Simulation summary

Formula & Symmetry & Functional & E_form [eV per atom] & observed \\
\hline
green phase BaEr₂CuO₅ & - & PBEsol & -2.83 & - \\
rock-salt LaS & Fm-3m & BEEF-vdW & -2.18 & formation enthalpy = -109 kcal/mol (298 K) \\
argyrodite-type Ag₇AsS₆ & - & MS2 & -0.03 & formation enthalpy = -201.9 kJ/mol (powder, 298 K, EMF with solid electrolyte) \\
antifluorite K₂O & Fm-3m & B3LYP & -1.16 & formation enthalpy = -86 kcal/mol (298 K) \\
Zr₂SnC MAX phase & P6₃/mmc & r2SCAN0 & -0.93 & - \\
rock-salt UN & - & optB86b-vdW & -1.48 & formation enthalpy = -290 kJ/mol, or -1.503 eV/atom (298 K, recommended weighted average, calorimetry) \\
KInS₂ & C2/c & vdW-DF2 & -1.07 & - \\
B33 HfPt & Cmcm & r²SCAN & -1.26 & formation enthalpy = -226 kJ/mol, or -1.171 eV/atom (experimental value quoted from Gachon et al.) \\
Fe2P-type Pt2Ge & P-62m & r2SCAN+rVV10, corrected for spin-orbit coupling & -0.31 & - \\
Heusler Ni2NbGa & Fm-3m & PBEsol & -0.38 & - \\
CsCl-type ScIr & - & r²SCAN & -1.12 & formation enthalpy = -179.4 kJ/mol, or -0.9297 eV/atom (powder, direct synthesis calorimetry) \\
TlBiTe₂ & R-3m & HSE06+D3 & -0.31 & - \\